compound & space group & case & method & fundamental gap from single-shot GW on top of r²SCAN [eV] & spin-conserving E$_g$^dir (G0W0/r²SCAN) [eV] & CBM spin splitting (G0W0, r²SCAN starting point) [eV] & quasiparticle spin splitting of the VB edge in r²SCAN-based G_0W_0 [eV] & lab value \\
\hline
trigonal RbFeSiO$_4$ & P31c, trigonal & start: r²SCAN & G0W0 from r²SCAN & 5.25 & 5.26 & 0.00 & 0.00 & - \\
trigonal BaMgFe$_4$O$_8$ & P$\bar{3}$1m, trigonal & start: r²SCAN & G0W0 from r²SCAN & 4.20 & 4.20 & 0.00 & 0.00 & - \\
trigonal Ga$_2$V$_2$S$_5$ & P$\bar{3}$m1, trigonal & start: r²SCAN & G0W0 from r²SCAN & 0.80 & 0.98 & 0.00 & 0.00 & - \\
ilmenite-type NiMnO$_3$ & - & start: r²SCAN & G0W0 from r²SCAN & 2.41 & 2.47 & 0.11 & 0.29 & NiMnO3 (rhombohedral, R-3): band gap = 2.2 eV (nanostructure, UV-visible absorption) \\
ferberite (FeWO4) & P2/c & start: r²SCAN & G0W0 from r²SCAN & 1.15 & 1.17 & 0.00 & 0.00 & - \\
orthorhombic Y$_2$CuMnO$_5$ & Pmn2$_1$, orthorhombic & start: r²SCAN & G0W0 from r²SCAN & 1.95 & 2.08 & 0.00 & 0.00 & - \\
double perovskite Ca$_2$FeOsO$_6$ & - & start: r²SCAN & G0W0 from r²SCAN & 1.56 & 1.98 & 0.34 & 0.87 & band gap = 1.2 eV \\
tetragonal ZnFe$_2$Te$_4$ & I$\bar{4}$, tetragonal & start: r²SCAN & G0W0 from r²SCAN & 0.93 & 1.22 & 0.00 & 0.00 & - \\